Benchmark for RbCuPdF5 (Pnma)

Volume
- experiment: 16.70 Å³/atom (diffraction)
- calculated, r²SCAN+U: 15.08 Å³/atom
- calculated, r2SCAN meta-GGA: 15.1 Å³/atom